DFT-HSE06 predicts that ZnCdSe2 (No. 156) (+3.6% biaxial strain in the (0001) plane, other dimensions held) has a computed E_g^dir of 1.550 eV. Experiment gives unstrained ZnCdSe2 (alloy, F-43m) a band gap of 2.1 eV (experimental value quoted from Adachi's 2009 compilation).